First-principles data

At the DFT (PBE) level, a two-dimensional (2D) nanosheet of Pt3S3Te2Se shows a lattice constant a of 6.499 Å, a mean distance to the nearest neighbour of 2.505 Å, a height between the outermost atoms of 2.662 Å, a shortest distance from S to its first shell of neighbours of 2.466 Å and a longest distance from S to its first shell of neighbours of 2.480 Å. According to DFT (PBE), Zn2GeSiN4 in Pc (+0.5% biaxial strain in the (100) plane) has a lattice constant a of 5.147 Å, a lattice constant b of 6.436 Å, a lattice constant c of 5.414 Å, a density of 5.324 g/cm³, a mean distance to the nearest neighbour of 1.863 Å and a shortest distance from Zn to its first shell of neighbours of 2.040 Å. At the DFT (PBE) level, a two-dimensional (2D) nanosheet of GST124 shows a lattice constant a of 4.257 Å, a mean distance to the nearest neighbour of 2.983 Å and a height between the outermost atoms of 11.13 Å. At the DFT (PBEsol) level, rhombohedral RuZnP2 in R3m ((0001) plane strained biaxially by +1.6%) shows a lattice constant a of 3.782 Å, a lattice constant c of 18.11 Å, a density of 5.074 g/cm³, a mean distance to the nearest neighbour of 2.264 Å, a shortest distance from Zn to its first shell of neighbours of 2.327 Å and a longest distance from Zn to its first shell of neighbours of 2.408 Å. According to DFT (PBE), C14 Fe2Hf (+0.75% [0001] uniaxial strain) has a lattice constant a of 4.929 Å, a lattice constant c of 8.081 Å, a density of 11.33 g/cm³, a mean distance to the nearest neighbour of 2.597 Å, a shortest distance from Fe to its first shell of neighbours of 2.441 Å and a longest distance from Fe to its first shell of neighbours of 2.488 Å. When unstrained Fe2Hf (MgZn2 type (C14), P63/mmc) is measured, a = 4.978, c = 8.137 Å. According to DFT (PBEsol), tetragonal PIrO3 in P4mm (at 5 GPa) has a lattice constant a of 3.882 Å, a lattice constant c of 3.853 Å, a density of 7.755 g/cm³, a mean distance to the nearest neighbour of 1.979 Å and a mean distance from the Ir site to its first shell of neighbours of 1.906 Å. At the DFT (PBE) level, orthorhombic ordered Hf0.75Zr0.25O2 in Amm2 ((001) plane strained biaxially by +0.75%) shows a lattice constant a of 3.625 Å, a lattice constant b of 7.246 Å, a lattice constant c of 10.45 Å, a density of 9.129 g/cm³, a mean distance to the nearest neighbour of 2.074 Å and a shortest distance from Hf to its first shell of neighbours of 2.069 Å. At the DFT (PBEsol) level, hexagonal Sn4Ru6YLa in P6/mmm shows a lattice constant a of 5.686 Å, a lattice constant c of 8.274 Å, a density of 9.383 g/cm³ and a mean distance to the nearest neighbour of 2.745 Å. According to DFT (PBEsol), orthorhombic ordered SnS0.5Se0.5 in Pmm2 (-1% [010] uniaxial strain) has a lattice constant a of 4.138 Å, a lattice constant b of 5.797 Å, a lattice constant c of 4.175 Å, a density of 5.777 g/cm³, a mean distance to the nearest neighbour of 2.850 Å and a shortest distance from S to its first shell of neighbours of 2.798 Å. At the DFT (PBE) level, orthorhombic AlGaNP in Pmm2 shows a lattice constant a of 3.510 Å, a lattice constant b of 3.573 Å, a lattice constant c of 4.948 Å, a density of 3.792 g/cm³, a mean distance to the nearest neighbour of 2.084 Å and a shortest distance from N to its first shell of neighbours of 1.975 Å. At the PBE+D3(BJ) level, trigonal ReMo3S4Se4 in P3m1 ((0001) plane strained biaxially by -2.25%) shows a lattice constant a of 3.157 Å, a lattice constant c of 24.78 Å, a density of 7.130 g/cm³, a mean distance to the nearest neighbour of 2.442 Å, a shortest distance from Se to its first shell of neighbours of 2.506 Å and a longest distance from Se to its first shell of neighbours of 2.513 Å. At the DFT (PBEsol) level, GdCl3 in P63/m (+1% uniaxial strain along [0001]) shows a lattice constant a of 7.282 Å, a lattice constant c of 4.085 Å, a density of 4.666 g/cm³, a mean distance to the nearest neighbour of 2.800 Å, a shortest distance from Gd to its first shell of neighbours of 2.800 Å and a longest distance from Gd to its first shell of neighbours of 2.879 Å. In experiments on unstrained GdCl3 (hexagonal, P63/m), a = 7.363, c = 4.105 Å and the density is 4.52 g/cm³ (273 K). At the DFT (PBEsol) level, PbCsBrCl2 perovskite in P4/mmm (+1.5% [001] uniaxial strain) shows a lattice constant a of 5.609 Å, a lattice constant c of 5.991 Å, a density of 4.326 g/cm³, a mean distance to the nearest neighbour of 3.075 Å, a shortest distance from Cs to its first shell of neighbours of 3.966 Å and a longest distance from Cs to its first shell of neighbours of 4.103 Å. According to DFT (PBE), orthorhombic Fe4Pr2Ge5 in Ibam has a lattice constant a of 8.108 Å, a lattice constant b of 17.29 Å and a lattice constant c of 5.497 Å. According to r2SCAN meta-GGA, BaAu5 in P6/mmm (+1.5% uniaxial strain along [1-100]) has a lattice constant a of 5.874 Å, a density of 13.94 g/cm³, a mean distance to the nearest neighbour of 2.910 Å, a shortest distance from Au to its first shell of neighbours of 2.820 Å, a longest distance from Au to its first shell of neighbours of 2.937 Å and a mean transverse strain of -0.693 %. In experiments on unstrained BaAu5 (CaZn5 type, P6/mmm), a = 5.69, c = 4.54 Å. At the DFT (PBEsol) level, orthorhombic germania in C2221 ((001) plane strained biaxially by -1%) shows a lattice constant a of 4.984 Å, a lattice constant b of 8.936 Å, a lattice constant c of 8.659 Å, a density of 3.604 g/cm³, a mean distance to the nearest neighbour of 1.738 Å and a shortest distance from O to its first shell of neighbours of 1.725 Å. Experiment gives unstrained GeO2 (phase not stated) a density of 4.28 g/cm³. According to DFT (PBE), Au2CuSn3 in C2/m (+0.5% biaxial strain in the (001) plane) has a lattice constant a of 13.31 Å, a lattice constant b of 4.379 Å, a lattice constant c of 9.226 Å, a density of 10.05 g/cm³, a mean distance to the nearest neighbour of 2.742 Å and a shortest distance from Au to its first shell of neighbours of 2.654 Å. According to DFT (PBE), orthorhombic CoIrRu in Imm2 (-2.4% [001] uniaxial strain) has a lattice constant a of 2.679 Å, a lattice constant b of 3.736 Å, a lattice constant c of 7.704 Å, a density of 15.17 g/cm³, a mean distance to the nearest neighbour of 2.560 Å and a shortest distance from Co to its first shell of neighbours of 2.569 Å. According to DFT (PBEsol), orthorhombic ZnPtIn in Imma (-1.2% [001] uniaxial strain) has a lattice constant a of 5.229 Å, a lattice constant b of 5.471 Å, a lattice constant c of 7.062 Å, a density of 12.34 g/cm³, a mean distance to the nearest neighbour of 2.705 Å and a shortest distance from Pt to its first shell of neighbours of 2.588 Å. At the DFT (PBE) level, orthorhombic NiPtFeMn in Pmmm (+0.8% [100] uniaxial strain) shows a lattice constant a of 3.688 Å, a lattice constant b of 3.760 Å, a lattice constant c of 3.782 Å, a density of 11.54 g/cm³, a mean distance to the nearest neighbour of 2.633 Å and a shortest distance from Mn to its first shell of neighbours of 2.633 Å. At the DFT (PBEsol) level, trigonal germanium(IV) nitride in P31c (at 8 GPa) shows a lattice constant a of 8.112 Å, a lattice constant c of 5.868 Å, a density of 5.441 g/cm³, a mean distance to the nearest neighbour of 1.813 Å, a shortest distance from N to its first shell of neighbours of 1.807 Å and a longest distance from N to its first shell of neighbours of 1.830 Å. Experimentally, Ge3N4 (P31c) at ambient pressure has a = 8.202, c = 5.941 Å (powder). Experimentally, Ge3N4 (α, P31c) at ambient pressure has a density of 5.25 g/cm³. At the r2SCAN meta-GGA level, trigonal Mo3Hf3C2N4 in P3m1 shows a lattice constant a of 3.029 Å, a lattice constant c of 16.93 Å, a density of 11.15 g/cm³ and a mean distance to the nearest neighbour of 2.214 Å. At the DFT (PBE) level, Si2GeSn in R3m (-1.5% uniaxial strain along [11-20]) shows a lattice constant a of 4.108 Å, a lattice constant c of 20.38 Å, a density of 4.180 g/cm³, a mean distance to the nearest neighbour of 2.466 Å, a shortest distance from Ge to its first shell of neighbours of 2.413 Å and a longest distance from Ge to its first shell of neighbours of 2.587 Å. At the PBE+D3(BJ) level, trigonal ordered W0.5Mo0.5TaS4 in P3m1 (at 2 GPa) shows a lattice constant a of 3.208 Å, a lattice constant c of 23.53 Å, a density of 7.112 g/cm³, a mean distance to the nearest neighbour of 2.427 Å, a shortest distance from Ta to its first shell of neighbours of 2.440 Å and a longest distance from Ta to its first shell of neighbours of 2.445 Å.